Calculated properties

DFT (LDA) gives Mo2CrPtN (space group P4/mmm) a ΔHf of -0.47 eV atom⁻¹.

DFT-PBEsol gives CdGeTeO6 (space group P312) a V/N of 12.0 A^3/atom.

PET-MAD-S 1.6+D3(BJ) (machine-learned potential) predicts that Po3Sb2 (space group R-3m) has a lowest zone-center optical phonon frequency (negative if imaginary) of 43.40 cm^-1.

DFT-PBEsol gives Mg2MnTeO6 (space group P1) (spins up-up-down) a net magnetic moment μ of 0.17 μB/atom.

DFT-PBEsol predicts that MgHgSi2As4 (space group Fmm2) has a crystal density of 5.106 g/cm^3 and an average nearest-neighbour interatomic distance of 2.446 angstrom.

DFT (LDA) predicts that ScGa2AlN4 (space group Pm) (at a pressure of 2 GPa) has a theoretical bandgap of 2.90 eV.

AM05 predicts that CoFe3Ni4 (space group P4/mmm) (under +3% shear between [100] and [001]) has a net magnetic moment μ of 1.48 μB/atom.

PET-OMAD-S (machine-learned potential) gives La3LuBiSb3 (space group Amm2) ((001)-plane biaxial strain: +1.5%) (remark: doubtful: it relaxed to a cell whose proportions differ from the given one's by over 8%) a strain energy of 4.007 meV per atom and an average in-plane stress (σxx + σyy)/2 (tensile > 0) of 1.266 GPa.

DFT (r2SCAN) gives purple plague (AuAl2) (space group Fm-3m) (-2% uniaxial strain along [110]) a V/N of 17.9 A^3/atom. As measured, unstrained AuAl2 (Fm-3m) has a volume of 18.00 Å³/atom (diffraction).

EAM (force field) predicts that CoNi4Al5 (space group P3m1) (remark: doubtful: it relaxed to a cell whose proportions differ from the given one's by over 8%) has a bulk modulus B0 of 69 GPa.

hybrid DFT (HSE06) gives HgAl4As4S (space group R3m) (fixed HgGa4As4S cell) a theoretical bandgap of 2.04 eV.

DFT (LDA) gives Sn2C5Si (space group Pmm2) an electronic density of states near the Fermi level (within about 0.2 eV) of 0.248 states/eV per atom.

PET-OMAD-S (machine-learned potential) gives V4Mo3Ru2 (space group P-3m1) a lowest zone-center optical phonon frequency (negative if imaginary) of 136.4 cm^-1.

DFT (r2SCAN) gives MgFePd6 (space group Cmmm) a ΔHf of -0.31 eV atom⁻¹.

GFN1-xTB (tight binding) predicts that GaAl2P3 (space group P3m1) has a V/N of 21.8 A^3/atom.

AM05+SOC predicts that Co2RuNi2Al5 (space group P4mm) has an electronic density of states near the Fermi level (within about 0.2 eV) of 0.480 states/eV per atom, a largest local spin magnetic moment μ_spin of 0.258 μ_B and a maximum absolute m_orb over all atomic sites of 0.016 μ_B.

DFT (r2SCAN) gives Sc2Ni9Ga (space group P4/mmm) (remark: doubtful) a V/N of 11.9 A^3/atom.

PBEsol+SOC predicts that TaTiIr10 (space group Pmmm) has an electronic density of states near the Fermi level (within about 0.4 eV) of 0.769 states/eV per atom.

PET-MAD-S 1.6 (machine-learned potential) predicts that ZnTiGa2 (space group P4/mmm) has a V/N of 14.9 A^3/atom.

DFT (r2SCAN) gives ordered Mg0.6Hg0.4S (space group I-4m2) a me* of 0.23 mₑ.

r2SCAN+D3(BJ)+SOC gives Ga3Al5As3Sb5 (space group R3m) (remark: doubtful: it includes the strain energy of another functional's geometry) a ΔHf of -0.30 eV atom⁻¹.

DFT (r2SCAN) gives C10H8FNO2S (space group P-1) (remark: doubtful) a me* of 4.65 mₑ.

DFT (r2SCAN) gives Ba2Ag4Sn3Bi (space group P-4m2) an electronic density of states near the Fermi level (within about 0.2 eV) of 0.434 states/eV per atom.

DFT-PBEsol gives ScPd3B (space group Pm-3m) a Poisson's ratio (Voigt–Reuss–Hill average) of 0.439.

DFT-PBEsol predicts that ScNbMnFe (space group P42/mmc) (+3% biaxial strain in the (001) plane) has a cell parameter a of 4.442 angstrom, a unit cell dimension c of 5.952 angstrom, a crystal density of 7.030 g/cm^3, an average nearest-neighbour interatomic distance of 2.674 angstrom, a shortest Mn–neighbor distance in the first coordination shell of 2.674 angstrom and a maximum first-shell Mn–neighbour separation r_max of 2.674 angstrom.

HISS predicts that CuCo3Al2 (space group P4/mmm) has a theoretical bandgap of 0.00 eV.

hybrid DFT (HSE06) predicts that Hg3Zn3Se4Te2 (space group Cm) (-0.8% biaxial strain in the (100) plane) has a theoretical smallest valence-to-conduction band gap at the same k-point of 0.788 eV, a strain energy of 1.093 meV per atom and an average in-plane stress (σxx + σyy)/2 (tensile > 0) of -0.605 GPa.

hybrid DFT (HSE06) gives Ta2CuCo3Ni2 (space group Cmmm) a theoretical bandgap of 0.00 eV.

PBEsol+DMFT predicts that L12 FePt3 (at a pressure of 5 GPa) (remark: not the ground state) has a maximum long-time d-shell magnetic moment in the paramagnetic phase of 2.890 μ_B and a largest instantaneous d-electron local moment of 3.034 μ_B.

r2SCAN+rVV10 gives NbMo3Se2Te6 (space group P3m1) a crystal density of 7.269 g/cm^3, an average nearest-neighbour interatomic distance of 2.680 angstrom, a cell parameter a of 3.524 angstrom and an average distance from the Nb site to its 6 nearest neighbors of 2.692 angstrom.

mBJ predicts that LiLaTi2O6 (space group Amm2) (remark: doubtful) has a directional harmonic mean hole mass ⟨1/mh*⟩⁻¹ of 1.520 mₑ.

DFT-PBEsol gives IrNiCu2 (space group C2/m) (+2% biaxial strain in the (100) plane, other dimensions held) an electronic density of states near the Fermi level (within about 0.2 eV) of 1.095 states/eV per atom, an avg. Fermi velocity vF of 2.606 10⁵ m/s, a strain energy of 16.42 meV per atom and an average in-plane stress (σxx + σyy)/2 (tensile > 0) of 10.30 GPa.